Simulation summary

1. LaNiSiN (space group P4/nmm): r2SCAN-L density of states within about 0.4 eV of the Fermi level 0.455 states/eV per atom
2. Rb2KCu3AsP (space group R3m): MACE-MPA-0 (machine-learned potential) volume 27.0 Å³/atom
3. Cs₃RbK₂BiAs (space group P3m1, No. 156), (1+1) SL: PBEsol energy of formation -0.34 eV/atom
4. intermetallic Nb₃Tl (space group Pm3̄n, No. 223): SG4 volume 18.4 Å³/atom; vs expt.: volume = 18.58 Å³/atom (diffraction)
5. intermetallic Pt₂Mg₃Ag₃ (space group R3̄m, No. 166), (1+1) SL: r2SCAN volume 16.7 Å³/atom
6. intermetallic Y₃ZrRh₄ (space group P4/mmm, No. 123): r2SCAN energy of formation -0.89 eV/atom
7. intermetallic Cd₄CoCu₃ (space group P4/mmm, No. 123): r2SCAN (remark: doubtful) elastic constant C44 67.18 GPa, highest zone-centre vibration of the computed cell 193.4 cm⁻¹, orbital moment of the most magnetic element 0.087 μB, Poisson's ratio (Hill average) 0.350, longitudinal speed of sound in a polycrystal 3.957 km/s, transverse speed of sound in a polycrystal 1.902 km/s
8. rutile VO2 (space group P42/mnm): RPA@r2SCAN energy of formation -2.44 eV/atom; vs expt.: formation enthalpy = -713 kJ/mol (tetragonal)
9. Ni5CuIn2 (space group R-3m): r2SCAN+rVV10 volume 12.6 Å³/atom
10. intermetallic Ti₂CuZn₃ (space group R3̄m, No. 166): LDA density of states within about 0.4 eV of the Fermi level 0.894 states/eV per atom, spin polarisation near the Fermi level -5.46 %, largest spin moment on one atom 0.814 μB
11. PbHfO₃ (lead hafnium oxide) (space group Amm2, No. 38): LAK (remark: doubtful: it includes the strain energy of another functional's geometry) energy of formation -2.92 eV/atom
12. Pd₂Pb₂SeS (space group Pc, No. 7), (2+2) SL: HSE06 theoretical band gap 0.00 eV
13. VCoSiGe (space group P21/m), 2 + 2 superlattice: HSE06 volume 12.6 Å³/atom
14. BaPbTi₂S₆ (barium lead titanium sulfide) (space group P4/mmm, No. 123), (1+1) SL: r2SCAN density of states within about 0.4 eV of the Fermi level 0.233 states/eV per atom
15. Mn₄FeCoGe₂ (manganese iron cobalt germanide) (space group P4̄m2, No. 115), (1+1) SL: r2SCAN theoretical band gap 0.00 eV
16. intermetallic ZrPd₂Ga (space group P6₃/mmc, No. 194): r2SCAN energy of formation -0.80 eV/atom